crystal	symmetry	functional	volume [Å³ per atom]	experimental value
14H-SiC	-	GFN1-xTB (tight binding)	11.3	volume 10.35 Å³/atom (diffraction)
TiRh3	#221	r2SCAN	14.0	volume 13.96 Å³/atom (diffraction)